Computed values

MnP-type IrSi by PBE+D3 -> a 5.540 angstrom, cell length b 3.207 angstrom, cell length c 6.283 angstrom; vs lab value: a = 5.558, b = 3.211, c = 6.273 Å (diffraction, on the paper's own axes)
KNb₃O₈ [Cmcm] by r2SCANh -> a 3.787 angstrom, cell length b 21.332 angstrom, cell length c 8.935 angstrom; vs lab value: a = 3.799, b = 21.16, c = 8.903 Å (diffraction, on the paper's own axes)
rock-salt EuSe [Fm-3m] by r2SCAN+D4 -> a 6.098 angstrom; vs lab value: a = 6.194 Å
zinc-blende BP [F-43m] by hybrid DFT (HSE06) -> a 4.525 angstrom; vs lab value: a = 4.537 Å (zinc blende)
Au₂Hf [I4/mmm] by hybrid DFT (HSE06) -> a 3.551 angstrom, cell length c 8.745 angstrom; vs lab value: a = 3.527, c = 8.663 Å (MoSi2 type)
C15 GdFe2 [Fd-3m] by PBE0 -> a 7.531 angstrom; vs lab value: a = 7.39 Å (MgCu2 type (C15), X-ray diffraction)
B1 CrN by hybrid DFT (HSE06) -> a 4.141 angstrom; vs lab value: a = 4.148 Å (diffraction)
orthorhombic GaNdO₃ by AM05 -> a 5.544 angstrom, cell length b 7.711 angstrom, cell length c 5.408 angstrom; vs lab value: a = 5.495, b = 7.687, c = 5.418 Å (diffraction, on the paper's own axes)